palladium platinum fluoride PdPtF6 (R-3), +1% uniaxial strain along [0001]
functional: r²SCAN+SOC
DOS near E_F (about ±0.2 eV): 1.091 states/eV per atom

LaRh2Si2N (I4/mmm), +4.5% biaxial strain in the (100) plane
functional: PET-OMAD-S (machine-learned potential)
wavenumber of the lowest-lying optical phonon at the Brillouin zone centre (negative if imaginary): 56.71 cm⁻¹

Ta-Nb-Au-In compound TaNb2Au6In3 (Cmmm)
functional: r2SCAN
remark: without LO-TO splitting
top zone-centre optical mode: 188 cm⁻¹

tantalum titanium hafnium silicide TaTiHf4Si4 (P4/m)
functional: HSE06
formation energy: -0.87 eV per atom

In2Ga2S3Se (P3m1), at 1.5 GPa
functional: rVV10
calculated lowest direct bandgap: 0.492 eV

CsRb3S2 (P-4m2)
functional: PBEsol
electron effective mass: 0.34 m_e

SnHg4Se4Te (I-4m2)
functional: MACE-MPA-0 (machine-learned potential)
remark: without LO-TO splitting
top zone-centre optical mode: 136 cm⁻¹

calcium zinc bromide CaZnBr2 (R-3m)
functional: r2SCAN
formation energy: -1.49 eV per atom

Zn2Cd2OTe3 (C2)
functional: HSE06
wavenumber of the lowest-lying optical phonon at the Brillouin zone centre (negative if imaginary): 48.14 cm⁻¹

indium aluminum phosphide InAlP2 (P3m1), -1.5% uniaxial strain along [0001]
functional: QSGW
calculated E_gap: 2.51 eV
observed: In0.5Al0.5P (zincblende random alloy, F-43m): smallest direct gap = 2.6 eV (film, low-temperature optical absorption)

manganese telluride (Cmc21), -2.4% biaxial strain in the (100) plane
functional: HSE06
volume per atom: 31.7 A^3/atom
observed: unstrained MnTe (P63/mmc): volume = 25.70 Å³/atom (300 K, diffraction)

barium strontium zirconium oxide BaSrZr2O6 (I-42m)
functional: r²SCAN+D3(BJ)-ATM
remark: doubtful: the cell and its end members may not have kept one structure
mixing enthalpy with respect to I4/mcm BaZrO3 and I4/mcm SrZrO3: 8.510 meV atom⁻¹

Ba-Eu-Sc compound BaEu4Sc (P4/mmm)
functional: r2SCAN
polycrystalline transverse sound velocity: 1.278 km/s
Debye temperature from elastic constants: 120.5 K

zincblende indium antimonide, -1% uniaxial strain along [110]
functional: PET-OMAD-S+D3(BJ) (machine-learned potential)
volume per atom: 33.2 A^3/atom
observed: unstrained InSb (F-43m): volume = 33.85 Å³/atom (diffraction)

zinc yttrium scandium nitride ZnY2ScN (P4/mmm)
functional: r2SCAN
formation energy: -0.99 eV per atom

NbRuCo2 (P4/mmm)
functional: BEEF-vdW
remark: without LO-TO splitting
top zone-centre optical mode: 231 cm⁻¹

Ba4N2BrI (R-3m)
functional: r2SCAN
volume per atom: 30.6 A^3/atom

fcc copper, +2% uniaxial strain along [110]
functional: PET-OMat-S (machine-learned potential)
strain-induced change in total energy: 1.755 meV atom⁻¹
applied uniaxial stress (σ > 0 for tension): 2.219 GPa

barium scandium fluoride BaScF5 (P4/mmm)
functional: LDA
mean high-frequency relative permittivity: 2.955
orientationally averaged refractive index in the long-wavelength limit: 1.719
linear birefringence (e-ray index minus o-ray index): -0.051

ZrMo2C (P63/mmc)
functional: optB88-vdW
DOS near E_F (about ±0.2 eV): 0.843 states/eV per atom

MgO (Fm-3m)
functional: HSE06
calculated E_gap: 6.56 eV
observed: band gap = 7.8 eV

potassium zinc selenide K2ZnSe2 (Ibam)
functional: AM05
formation energy: -1.01 eV per atom

Ga8P4As3Sb (P3m1)
functional: r2SCAN
crystallographic density D_x: 4.813 g/cm³
average nearest-neighbor distance ⟨d_NN⟩: 2.404 Å
a: 3.958 Å
lattice parameter c: 26.15 Å
⟨d_NN⟩ (Ga site, 4-fold coordination): 2.435 Å

GeSiC (Imm2)
functional: r2SCAN
wavenumber of the lowest-lying optical phonon at the Brillouin zone centre (negative if imaginary): 133.9 cm⁻¹

Li4S3OH4 (Pm)
functional: PBEsol
remark: doubtful: the cell and its end members may not have kept one structure
mixing enthalpy with respect to Ama2 LiOH and Ama2 LiSH: 19.03 meV atom⁻¹

magnesium zinc oxide MgZnO2 (R3m), +3.6% biaxial strain in the (10-10) plane, other dimensions held
functional: MS-B86bl
calculated E_gap: 1.59 eV
observed: MgZnO2 (alloy, P63mc): band gap = 4.5 eV (film)

strontium lead selenide Sr4PbSe5 (I4/m), on the lattice of Sr4PbS5
functional: HSE06
calculated E_gap: 2.51 eV

LaCuTe (P-6m2)
functional: PET-OMat-S (machine-learned potential)
wavenumber of the lowest-lying optical phonon at the Brillouin zone centre (negative if imaginary): -53.58 cm⁻¹

AlPt (Pmma)
functional: r2SCAN
formation energy: -0.99 eV per atom
observed: AlPt (P213): formation enthalpy = -47.95 kcal/mol, or -1.04 eV/atom (298 K)

FeRh2In (R-3m), +2% biaxial strain in the (0001) plane, other dimensions held
functional: PBEsol
remark: not the ground state
DOS near E_F (about ±0.4 eV): 0.935 states/eV per atom
max. Γ phonon freq. (computed cell): 202.5 cm⁻¹
maximum local spin moment: 3.349 μB
strain-induced change in total energy: 15.61 meV atom⁻¹
mean in-plane normal stress in the tension-positive convention: 8.092 GPa

Mg7S3SeTe3 (R3m)
functional: r²SCAN+D4
calculated lowest direct bandgap: 1.944 eV

calcium magnesium silver selenide CaMgAg4Se8 (I-4)
functional: PBEsol
Debye temperature from elastic constants: 162.9 K